Within r2SCAN, CaTi2O5 (Pbam) is found to have a mean phonon frequency (Ca) of 198 cm-1, a mean phonon frequency (Ti) of 325 cm-1 and a mean phonon frequency (O) of 434 cm-1. Within r²SCAN+rVV10, Ge1 In1 Se3 (#162) is found to have a rms displacement along one axis at 298 K (In) of 0.122 Å, a rms displacement along one axis at 298 K (Ge) of 0.105 Å and a rms displacement along one axis at 298 K (Se) of 0.112 Å. Zn 2p core-level photoemission in chalcopyrite zinc silicon diphosphide (#122) (reference: zinc, in space group 194) was studied in r2SCAN, where its binding energy from the valence band top equals 1021.21 eV, its binding energy shift equals -0.59 eV, its initial state part of the shift equals -1.16 eV and its screening part of the shift equals 0.56 eV. Within HSE06+SOC, holes in B2 O4 Pd1 (#122) is found to have a Seebeck coefficient at 900 K (doping 1e+18 per cm³) of 779 μV/K, a Seebeck coefficient at 900 K (doping 1e+19 per cm³) of 580 μV/K, a Seebeck coefficient at 900 K (doping 1e+20 per cm³) of 382 μV/K and a Seebeck coefficient at 900 K (doping 1e+21 per cm³) of 184 μV/K. Within r2SCAN, C1 Sb3 Zr5 (#193) is found to have a plasma energy (a) of 1.9 eV and a plasma energy (c) of 2.8 eV. C7H7ClCoN2O4 (C2/c) was studied in HSE06, where its electronic permittivity equals 2.75, its refractive index equals 1.66, its birefringence equals 0.205, its reflectance below the gap equals 0.061 and its electronic polarisability equals 19.5 Å³ per formula unit. Within r2SCAN, Bi1 O6 Sr2 Ta1 (#12) is found to have an electron Frohlich coupling of 2.22, an electron polaron binding of 143 meV, an electron polaron mass of 0.83 m_e, a hole Frohlich coupling of 2.24, a hole polaron binding of 144 meV and a hole polaron mass of 0.83 m_e. Within r²SCAN+rVV10, SrSe2 (I4/mcm) is found to have a rms displacement along one axis at 0 K (Sr) of 0.044 Å and a rms displacement along one axis at 0 K (Se) of 0.046 Å. Measurements on Bi2Te2Se (R-3m) find a thermal conductivity of 1.26 W/(m K) (in the basal plane, 300 K, less the electrons' part, lattice part) and a thermal conductivity of 1.56 W/(m K). tetradymite-type Bi₂Te₂Se (for T = 300 K) was studied in r²SCAN+rVV10, where its lattice thermal conductivity (a) equals 2.5 W/(m K), its lattice thermal conductivity (b) equals 2.5 W/(m K) and its lattice thermal conductivity (c) equals 0.73 W/(m K). Within r²SCAN+U, Ca1 Cu3 Fe2 O12 Sb2 (#201) (for T = 300 K) is found to have a frequency below which heat is carried in 100 nm grains (50%) of 86 cm-1 and a frequency below which heat is carried in 100 nm grains (90%) of 207 cm-1. USb (Pm-3m) was studied in r²SCAN+rVV10, where its mean on site force constant (U) equals 100 N/m and its mean on site force constant (Sb) equals 98 N/m. Within r2SCAN, Ag2 K1 P1 S4 (#121) (remark: signs depend on the cell's orientation) is found to have an electrons' part of the Pockels coefficient (r41) of 2.29 pm/V and an electrons' part of the Pockels coefficient (r63) of 2.01 pm/V.